Simulation summary

Calculations on tetragonal Pb3SnSeTe3 (P4/mmm) (+2% biaxial strain in the (001) plane) with HSE yield a calculated minimum vertical band gap of 0.309 eV.

With LDA (VWN), we obtain for SrPdAu4 (P-6m2) a density of states within about 0.2 eV of the Fermi energy of 0.269 states/eV per atom.

With r2SCAN+D3(BJ), we obtain for trigonal NbMoSe3Te (P3m1) (-1% biaxial strain in the (0001) plane) a density of states within about 0.2 eV of the Fermi energy of 0.515 states/eV per atom, a ΔE vs. the undeformed cell of 2.701 meV/atom and a direction-averaged in-plane stress σip (positive for tension) of -1.962 GPa.

Calculations on tetragonal KNaZn2Bi2 (P4mm) with r2SCAN+SOC yield a formation energy of -0.29 eV/atom.

With r2SCAN+rVV10+SOC, we obtain for tetragonal Mg2LiGaS4 (I-42m) a formation energy of -1.47 eV/atom.

With HLE17, we obtain for orthorhombic B2NP (Pmc2_1) a calculated minimum vertical band gap of 1.958 eV.

With HSE, we obtain for cubic Be5Zn (F-43m) a lowest optical-branch frequency at the BZ center (negative for an imaginary mode) of 244.8 cm-1.

Calculations on orthorhombic silica (C222_1) (at 2 GPa) with DD-r2SCANH yield a calculated Eg of 10.42 eV. In the lab, SiO2 (hexagonal, P3121) at ambient pressure shows a band gap of 8.9 eV (direct).

Calculations on orthorhombic Na2GeBr2Cl2 (Cmmm) with PET-OMat-S (machine-learned potential) yield an average volume per atom of 28.1 Å³/atom.

Calculations on YInSe2 (R3m) with GGA-PBEsol (remark: doubtful: it relaxed to a cell whose proportions differ from the given one's by over 8%) yield an elastic stiffness coefficient c33 of 82.90 GPa, an elastic stiffness coefficient c44 of 20.08 GPa, a ν_VRH of 0.281, a longitudinal wave velocity of the polycrystalline aggregate of 3.558 km/s, a transverse sound velocity vt of the polycrystalline aggregate of 1.963 km/s and an elastic-constant Debye temperature TD of 216.2 K.

With GGA-PBEsol, we obtain for MnAl (P4/mmm) (at 10 GPa) a density of states within about 0.2 eV of the Fermi energy of 0.973 states/eV per atom, a Fermi velocity averaged over the Fermi surface of 2.871 10⁵ m/s, a spin polarization near EF of -82.34 % and a largest single-site spin moment (m_max) of 1.764 μB. Experimentally, MnAl (τ, P4/mmm) at ambient pressure has an ordered moment of 1.94 μB (for Mn).

With r²SCAN, we obtain for monoclinic Ga3AlPN3 (Pm) (+1.6% uniaxial strain along [100]) a ΔE vs. the undeformed cell of 3.075 meV/atom and an applied uniaxial stress (σ > 0 for tension) of 4.714 GPa.

Calculations on rhombohedral Cd5SSe3Te (R3m) (+1.2% uniaxial strain along [11-20]) with r²SCAN yield an average volume per atom of 29.4 Å³/atom.

Calculations on cubic indium nitride (F-43m) (-0.8% biaxial strain in the (001) plane) with optB88-vdW yield an average volume per atom of 15.9 Å³/atom. Experimentally, unstrained InN (P63mc) has a volume of 15.39 Å³/atom (diffraction).

Calculations on InAsS4 (I-4) with HLE17 yield a calculated Eg of 2.30 eV.

With r2SCAN+SOC, we obtain for Zr4BN3 (Pm-3m) a density of states within about 0.2 eV of the Fermi energy of 0.300 states/eV per atom.

Calculations on trigonal TiMoSi2C4 (P3m1) with vdW-DF2 yield a formation energy of -0.01 eV/atom.

Calculations on tetragonal CsNaCdSe2 (I-4m2) (on the lattice of CsNaCdS2) with DSH yield a calculated minimum vertical band gap of 2.888 eV.

With GGA-PBEsol, we obtain for tetragonal La2GaTe (P4/mmm) (remark: without LO-TO splitting) a top zone-centre optical mode of 164 cm-1.

With r²SCAN, we obtain for YNiSi (P4/nmm) a lowest optical-branch frequency at the BZ center (negative for an imaginary mode) of 107.3 cm-1.

Calculations on tetragonal lithium aluminum disulfide (P-4m2) with GGA-PBEsol yield an elastic stiffness coefficient c33 of 68.35 GPa, an elastic stiffness coefficient c44 of 21.78 GPa, a ν_VRH of 0.319, a longitudinal wave velocity of the polycrystalline aggregate of 6.152 km/s, a transverse sound velocity vt of the polycrystalline aggregate of 3.175 km/s and an elastic-constant Debye temperature TD of 394.6 K.

With GGA-PBEsol, we obtain for tetragonal calcium chromate (I4_1/amd) (at 10 GPa) a (V − V0)/V0 of -9.331 %.

Calculations on trigonal Sn2NiF6 (P-3) with rVV10 yield a lowest optical-branch frequency at the BZ center (negative for an imaginary mode) of -52.57 cm-1.

Calculations on L12 titanium trialuminide (Pm-3m) with r²SCAN yield an average volume per atom of 15.5 Å³/atom.

Calculations on K2Na2Cu4Te3Se (Cm) with PET-OMAD-S+D3(BJ) (machine-learned potential) yield a transverse sound velocity vt of the polycrystalline aggregate of 2.245 km/s and an elastic-constant Debye temperature TD of 262.1 K.

With LDA, we obtain for monoclinic GaAlIn2As2PSb (Pm) an average volume per atom of 25.6 Å³/atom.

Calculations on triclinic copper metavanadate (P-1) with SCAN+rVV10 yield a net magnetization of 0.11 μB/atom.

With revTPSS, we obtain for tetragonal YCo2P2 (I4/mmm) (-1.6% biaxial strain in the (100) plane) a net magnetization of 0.28 μB/atom.

With r2SCAN0, we obtain for alpha-zinc pyrovanadate (-1.5% uniaxial strain along [001], other dimensions held) a calculated minimum vertical band gap of 5.378 eV, a ΔE vs. the undeformed cell of 1.519 meV/atom and an applied uniaxial stress (σ > 0 for tension) of -2.495 GPa.

With GGA-PBEsol, we obtain for tetragonal LuY3Ag2 (P4/mmm) a density of states within about 0.2 eV of the Fermi energy of 0.928 states/eV per atom, a GH of 30.29 GPa, a Hill-averaged Young's modulus of 77.74 GPa, an elastic stiffness coefficient c11 of 95.20 GPa, an elastic stiffness coefficient c12 of 42.60 GPa and an elastic stiffness coefficient c13 of 45.11 GPa.

Calculations on tetragonal Rb2AuCl (P4/mmm) with BEEF-vdW yield an average volume per atom of 36.3 Å³/atom.

With GGA-PBEsol, we obtain for monoclinic Ag2Al (C2/c) (on the lattice of Ag2In) an electron-phonon resistivity at 300 K of 11.7 micro-ohm cm. When unstrained Ag2Al (P63/mmc) is measured, the resistivity is 29.7 μΩ cm (298 K).